First-principles data

DFT (PBE) predicts that ZrMoN2 (R-3m) (+0.75% biaxial strain in the (10-10) plane) has a DOS near EF (about ±0.2 eV) of 0.545 states/eV per atom, a Fermi velocity averaged over the Fermi surface of 4.768 10⁵ m/s and a mean in-plane stress (negative in compression) of 2.784 GPa.
DFT (PBE) predicts that ordered Hf0.5Zr0.5Se2 (R-3m, No. 166) has an enthalpy of formation of -1.04 eV/atom.
DFT (PBEsol) predicts that Y2InScO6 (R3, No. 146) ((10-10) biaxial strain, ε∥ = -3%, ε⊥ = 0) (remark: doubtful) has a harmonic mean of the directional hole effective masses of 2.574 m_e and an E_strained − E_unstrained of 26.69 meV per atom.
r2SCAN+rVV10 gives MnS2 (R-3m) a cell volume per atom of 18.6 Å³ per atom. Experimentally, MnS2 (Pa-3) has a volume of 18.76 Å³/atom (diffraction).
DFT (PBE) gives rock-salt MgS (+2% (001) biaxial strain) an electron effective mass of 0.35 m_e.
PET-OMAD-S (machine-learned potential) gives h-BN (P63/mmc) (remark: doubtful: it includes the strain energy of another functional's geometry) a relative energy E_rel (reference: R3m structure) of 5.97 meV per atom.
DFT (PBEsol) predicts that an isolated sheet of ZrS2 (biaxial in-plane strain ε = -1.5%) has an E_strained − E_unstrained of 6.457 meV per atom and a mean normal membrane stress (tension positive) of -1.910 N/m.
DFT (PBE) gives SnTiBa2O6 (Pmm2, No. 25) (+1% (001) biaxial strain) a frequency of the lowest Γ-point optical mode (negative values denote imaginary frequencies) of -258.5 1/cm, an average high-frequency dielectric constant of 5.252 and a long-wavelength refractive index n∞ averaged over polarisation directions of 2.292.
r2SCAN meta-GGA gives ordered AlP0.8As0.2 (I-4, No. 82) (remark: without LO-TO splitting) a top zone-centre optical mode of 435 1/cm.
DFT (PBEsol) gives Ge2HfN4 (Pm, No. 6) ((010) biaxial strain, ε∥ = +4.5%, ε⊥ = 0) an average nearest-neighbor distance of 1.928 Å, a distance from nitrogen to the closest atom in its first coordination shell of 1.895 Å and a maximum first-shell bond length around nitrogen of 2.164 Å.
MACE-MPA-0 (machine-learned potential) gives NiO (R-3m, No. 166) (uniaxial [0001] strain of -2.4%) an E_strained − E_unstrained of 4.793 meV per atom and a uniaxial normal stress (compression negative) of -6.394 GPa.
DFT (PBEsol) gives ordered CoGe0.4Si0.6 (P4/mmm, No. 123) a cell volume per atom of 11.0 Å³ per atom.
DFT-LDA predicts that InLiO2 (R-3m, No. 166) has a cell volume per atom of 10.5 Å³ per atom.
DFT (PBEsol) gives GaInO3 (R32, No. 155) (-1% (0001) biaxial strain) an a-axis length of 5.231 Å, a c-axis lattice parameter of 14.05 Å, a crystal density of 6.959 g/cm³, an average nearest-neighbor distance of 2.023 Å, a distance from indium to the closest atom in its first coordination shell of 2.081 Å and a maximum first-shell bond length around indium of 2.264 Å.
optB88-vdW gives ZrWS2Te2 (P-6m2, No. 187) a DOS near EF (about ±0.2 eV) of 0.602 states/eV per atom, a modulus of rigidity (Hill average) of 9.19 GPa, a Young's modulus E in the Hill approximation of 25.71 GPa, a C11 of 79.11 GPa, a C12 of 72.38 GPa and a C13 of 15.24 GPa.
GFN1-xTB (tight binding) gives an isolated sheet of ordered W0.5Mo0.5Se2 (+1.5% in-plane uniaxial strain perpendicular to the shortest lattice vector) (remark: without LO-TO splitting) a top zone-centre optical mode of 306 1/cm.
PBE+D3(BJ) predicts that TlCuSe2 (I-42d, No. 122) (+0.75% (001) biaxial strain) has an E_strained − E_unstrained of 0.553 meV per atom and a mean in-plane stress (negative in compression) of 0.346 GPa.
DFT (PBE) predicts that TiNbBa2O6 (P4/mmm, No. 123) (+4.5% shear deformation between [100] and [001]) has a DOS near EF (about ±0.2 eV) of 0.222 states/eV per atom.
SevenNet-l3i5+D3(BJ) (machine-learned potential) gives hexagonal CdTe (-2% (11-20) biaxial strain) a cell volume per atom of 34.3 Å³ per atom. Experiment gives unstrained CdTe (F-43m) a volume of 34.01 Å³/atom (diffraction).
DFT (PBE) predicts that BiCsO2 (C2/c, No. 15) (with the lattice vectors of RbBiO2) (remark: without LO-TO splitting) has a top zone-centre optical mode of 530 1/cm.
r2SCAN meta-GGA predicts that MoTaTiSi6 (P2, No. 3) has an enthalpy of formation of -0.47 eV/atom.
HSE06@PBE predicts that Sn2RbKO3 (R-3m, No. 166) (-0.8% (0001) biaxial strain) has a calculated energy band gap of 1.50 eV.
PET-MAD-S 1.6 (machine-learned potential) gives CuO (P4_2/mmc, No. 131) ((001) biaxial strain, ε∥ = +1.6%, ε⊥ = 0) an E_strained − E_unstrained of 4.631 meV per atom and a mean in-plane stress (negative in compression) of 4.252 GPa.
PBE+D3(BJ) gives ordered W0.5Mo0.5SSe (P3m1, No. 156) an electron effective mass of 0.55 m_e.
DFT (PBEsol) gives Zr2Ni2ZnGe (Amm2) (+2% uniaxial strain along [010], other dimensions held) a total magnetic moment per atom of 0.00 Bohr magnetons per atom.
DFT (PBEsol) predicts that ordered Zr0.25Hf0.75Si (Pmm2, No. 25) has a crystal density of 8.981 g/cm³, an average nearest-neighbor distance of 2.721 Å, an a-axis length of 3.880 Å, a length of lattice vector b of 7.652 Å, a c-axis lattice parameter of 4.603 Å and a mean distance between the hafnium site and the 10 closest atoms of 2.886 Å.
GLLB-SC predicts that ordered Sr0.5Ca0.5Te (P4/mmm, No. 123) (remark: doubtful) has an electron effective mass of 0.37 m_e.
r2SCAN+D3(BJ) gives Sn (Imma, No. 74) a DOS near EF (about ±0.4 eV) of 0.435 states/eV per atom.
DFT (PBEsol) predicts that HfVCN (P4/mmm, No. 123) (remark: doubtful) has a total magnetic moment per atom of 0.00 Bohr magnetons per atom.
r2SCAN+D3(BJ) predicts that YLuSe2F2 (R-3m) (+1.6% biaxial strain in the (0001) plane, other dimensions held) has a harmonic mean of the directional hole effective masses of 0.447 m_e.
r2SCAN meta-GGA predicts that galena (PbS) has a cell volume per atom of 26.4 Å³ per atom. As measured, it has a volume of 26.15 Å³/atom (diffraction).
DFT (PBEsol) gives an isolated sheet of BiSbSeTe2 (+4.5% in-plane uniaxial strain perpendicular to the shortest lattice vector) an EA of 4.83 eV.